Simulation summary

LiPd2As (space group Fm-3m) / PBE+rVV10L / electronic density of states near the Fermi level (within about 0.2 eV): 0.523 states/eV per atom / mean magnitude of the group velocity on the Fermi surface: 5.266 10⁵ m/s
NiCuAl3 (space group #156) / GGA-PBE / volume: 14.4 Å³/atom
BeHfSi (space group #194) / GGA-PBEsol / min. optical phonon freq. at Γ (imag. as negative): 131.1 1/cm
Mg2Cu2SiGeO8 (space group #44), +2.4% isotropic strain within the (100) plane / GGA-PBEsol / net magnetization: 0.14 μ_B/atom
Ba2InSbSe5 (space group #36) / GGA-PBEsol / volume: 29.2 Å³/atom; vs experimental value: volume 29.56 Å³/atom (153 K, diffraction)
Ag2GaBSi2 (space group #187) / PET-OMAD-S (machine-learned potential) / volume: 16.1 Å³/atom
rock-salt nickelous oxide / rigid-ion Morse (force field) (remark: not the ground state) / Voigt–Reuss–Hill shear modulus: 116.8 GPa / isotropic Young's modulus in the Voigt–Reuss–Hill (VRH) scheme: 292.0 GPa / C11: 350.3 GPa / C12: 117.0 GPa / C44: 116.9 GPa / Poisson's ratio (Voigt–Reuss–Hill average): 0.250; vs experimental value: shear modulus 84 GPa (298 K, fully dense), Young's modulus 231.9 GPa (single crystal, 298 K), C11 344.6 GPa (bunsenite, single crystal, 298 K), C12 125 GPa, C44 105 GPa, Poisson's ratio 0.28 (single crystal, 298 K)
Pb2ZrGeO6 (space group #25) / MACE-MPA-0+D3(BJ) (machine-learned potential) / heat of formation: -2.13 eV per atom
Al4GeSiS10 (space group Pmn21) / GGA-PBE / hole eff. mass (directional harmonic avg.): 1.890 m₀
In3Ga3WO12 (space group R3), -2% biaxial strain in the (0001) plane / GGA-PBE / volume: 11.6 Å³/atom
B1 magnesium monoxide, [111] axis strained by -2.4%, remaining dimensions unchanged / rigid-ion Morse (force field) / total energy per atom referenced to zero strain: 5.407 meV atom⁻¹ / longitudinal stress in uniaxial tension (+) or compression (−): -7.653 GPa
hexagonal cadmium(II) telluride (space group #186), uniaxial strain ε = +1.5% along [1-100] / GGA-PBE / min. optical phonon freq. at Γ (imag. as negative): 27.27 1/cm
CaRu2PAs (space group #107) / MACE-MPA-0 (machine-learned potential) / volume: 17.3 Å³/atom
Mo2RuIrO8 (space group #65) / GGA-PBE / volume: 11.1 Å³/atom
SnGeO4 (space group #65) / GGA-PBEsol (remark: doubtful) / average high-frequency dielectric constant: 4.647 / n_avg (long-wavelength limit, mean over directions): 2.156
PbRuAs2 (space group R3m), at 4 GPa / r²SCAN / electronic density of states near the Fermi level (within about 0.2 eV): 0.685 states/eV per atom
BaPbO2S (space group P4/mmm), at 10 GPa / CHGNet 0.3.0 (machine-learned potential) / volume: 18.4 Å³/atom
Y2ScIn3N6 (space group #5), [001] axis strained by +2.4%, remaining dimensions unchanged / HSEsol / theoretical direct band gap: 2.117 eV
ZrSi5C5Sn (space group #156) / GGA-PBE / electronic density of states near the Fermi level (within about 0.4 eV): 0.201 states/eV per atom
lithium magnesium germanate (Li2MgGeO4) (space group #12) / PBEsol+D3(BJ) / effective mass of electrons: 0.43 m₀
51R-SiC (space group R3m) / GGA-PBE / volume: 10.5 Å³/atom; vs experimental value: volume 10.34 Å³/atom (51-layer polytype, diffraction)
PdCoOS (space group #160), +2% isotropic strain within the (11-20) plane / LAK (remark: doubtful) / electronic density of states near the Fermi level (within about 0.2 eV): 0.199 states/eV per atom
Na6Se2O8FCl (space group #225) / GGA-PBEsol / volume: 15.5 Å³/atom
FeO4 (space group #15) / r2SCAN+rVV10 / volume: 12.3 Å³/atom
Pb2CGe (space group #186), uniaxial strain ε = +3.6% along [1-100] / GGA-PBE / average lateral strain: -1.168 %
TaNb5N6 (space group #44), uniaxial strain ε = -1% along [001] / GGA-PBEsol / electronic density of states near the Fermi level (within about 0.4 eV): 0.145 states/eV per atom / total energy per atom referenced to zero strain: 1.765 meV atom⁻¹ / longitudinal stress in uniaxial tension (+) or compression (−): -5.175 GPa
ReMoO6 (space group #90), -2% isotropic strain within the (100) plane / GGA-PBEsol / theoretical E_gap: 0.00 eV
Sn3SiGe5C9 (space group #157), -1% isotropic strain within the (0001) plane / HSE06@PBE / theoretical direct band gap: 2.708 eV
Cu2ZrP2 (space group #164), uniaxial strain ε = +1.2% along [0001] / GGA-PBEsol / cell length a: 3.761 Å / unit cell dimension c: 6.157 Å / density ρ: 6.172 g cm⁻³ / mean nearest-neighbour distance: 2.351 Å / shortest bond length from Cu to its first coordination sphere: 2.271 Å / distance from copper to the furthest atom in its first coordination sphere: 2.385 Å
Sn3Ge5 (space group #156), under 0.5 GPa / r²SCAN / volume: 27.1 Å³/atom
vacancy-ordered double perovskite cesium hexachlorotellurate(IV), under 2 GPa / GGA-PBEsol / static dielectric constant: 6.9
Mn6CuAlC2 (space group P4/mmm) / PET-OMat-S (machine-learned potential) / bulk modulus B: 131 GPa